DFT results

## Mg₂La₂Pd in #139, (001) biaxial strain, ε∥ = +3%, ε⊥ = 0
HSEsol results
computed bandgap: 0.00 eV

## In2Al2PAs3 in P3m1, -2.4% biaxial strain in the (10-10) plane
HSE06 hybrid DFT results
computed smallest direct gap: 1.619 eV
strain energy per atom: 12.81 meV/atom
mean biaxial stress (tension positive): -3.494 GPa

## w-InN, [1-100]–[0001] shear strain: +4.5%
r2SCAN meta-GGA results
remark: without LO-TO splitting
maximum zone-center phonon frequency (no LO-TO splitting): 573 cm⁻¹
measured: InN (F-43m): highest zone-centre phonon = 457 cm⁻¹ (film, Raman scattering)

## BaAuO₂ in #12
HSE06 hybrid DFT results
computed smallest direct gap: 2.931 eV

## GaBiO₄ in #65
HISS results
computed bandgap: 2.25 eV

## SiO₂ in #72, at a pressure of 6 GPa
r2SCAN+D3(BJ) results
remark: without LO-TO splitting
maximum zone-center phonon frequency (no LO-TO splitting): 1073 cm⁻¹
measured: SiO2 (rutile (stishovite), P42/mnm) at ambient pressure: highest zone-centre phonon = 967 cm⁻¹ (Raman scattering)

## RuIr in P4/mmm
rSCAN results
remark: doubtful: it includes the strain energy of another functional's geometry
ΔHf: -0.03 eV per atom

## W₃VC₄ in #25
BEEF-vdW results
ΔHf: -0.16 eV per atom

## BiInSb₂Se₆ in #160
rVV10 results
ΔHf: -0.34 eV per atom

## Ag₂CdZn₃AlGaS₈ in #1
B1WC results
computed bandgap: 2.75 eV

## V₃Zn₆Al₂Ga in #12, at a pressure of 4 GPa
PET-OMAD-S (machine-learned potential) results
lowest q = 0 optical phonon frequency ν_opt (minus sign if imaginary): 120.1 cm⁻¹

## ZrTeHCl in #160
HSE06+D3 results
lowest q = 0 optical phonon frequency ν_opt (minus sign if imaginary): 137.8 cm⁻¹

## Au₅Tl in #65
DFT-LDA results
DOS near EF (about ±0.2 eV): 0.300 states/eV per atom

## MoSnPt₂Se₈ in #10
r2SCAN+rVV10 results
average Mo-site bond length (6 nearest neighbors): 2.560 Å

## KNaAg₂Se₂ in #164
DFT-LDA results
remark: doubtful: it includes the strain energy of another functional's geometry
ΔHf: -0.63 eV per atom

## Fe₃RuCu₂Al₆ in #107
r2SCAN meta-GGA results
mean atomic volume: 12.7 Å³/atom

## CaTiB₄ in #191
DFT (PBEsol) results
basal-plane resistivity scaling figure of merit (ρ0λ): 10.48 10⁻¹⁶ Ω m²
bulk resistivity × MFP, c direction: 18.42 10⁻¹⁶ Ω m²
Hill-averaged Poisson ratio: 0.131
longitudinal acoustic velocity (polycrystalline average): 10.70 km/s
vt (polycrystal): 6.976 km/s
θD^el: 1057 K

## Cd₃HgZn₂Te₆ in #156, at a pressure of 1 GPa
r2SCAN meta-GGA results
mean atomic volume: 32.3 Å³/atom

## NbW₄ in #139
DFT (PBEsol) results
bulk elastic modulus: 292 GPa

## La₂NiZn in #160
HSE06 hybrid DFT results
remark: doubtful: it relaxed to a cell whose proportions differ from the given one's by over 8%
mean atomic volume: 27.9 Å³/atom

## ZrZn₂ in #189
HSE06 hybrid DFT results
computed bandgap: 0.00 eV
measured: ZrZn2 (Fd-3m): band gap = 0 eV (a metal, no gap)

## NaLi5H4At2 in C222
PET-MAD-S 1.6 (machine-learned potential) results
highest Gamma-point phonon wavenumber of the calculated cell: 878.9 cm⁻¹
Na₃H₂At–Li₃H₂At mixing energy (I4/mmm endmembers as reference): 4.442 meV/atom

## AlN in F-43m, at 8 GPa
vdW-DF2 results
mean atomic volume: 10.5 Å³/atom
measured: AlN (P63mc) at ambient pressure: volume = 10.43 Å³/atom (diffraction)

## Sc₂Si₄O₁₁ in #2
r2SCAN+D3(BJ) results
ΔHf: -3.16 eV per atom